Simulation summary

antiperovskite ZnCo3C by MACE-MPA-0 (machine-learned potential) -> formation energy per atom 0.0 eV per atom
SnCd2F6 [Cmcm] by DFT (PBEsol) (remark: doubtful: it includes the strain energy of another functional's geometry) -> ΔE vs. I4/mmm order -3.091 meV atom⁻¹
SrH2 [Fm-3m] by DFT (PBEsol) -> volume 16 A^3/atom [observed: SrH2 (Pnma): volume = 14.93 Å³/atom (293 K, diffraction)]
BaMn4B [Pnma] by DFT (PBE) -> cell length a 5.975 Å, b lattice parameter 5.671 Å, lattice constant c 11.63 Å
SnGeO2 [P4/nmm], +1.5% biaxial strain in the (001) plane by HSE06@PBE -> theoretical minimum direct energy gap 2.600 eV
ZrSnS4 [Pc] by DFT (PBE) -> volume 22 A^3/atom
Co3NiSi4 [R3] by SevenNet-l3i5 (machine-learned potential) -> formation energy per atom -0.6 eV per atom
KLaZr2O6 [I-42m] by DFT (PBEsol) -> cell length a 5.711 Å, lattice constant c 8.391 Å, theoretical density 5.540 g/cm^3, average nearest-neighbor distance 2.193 Å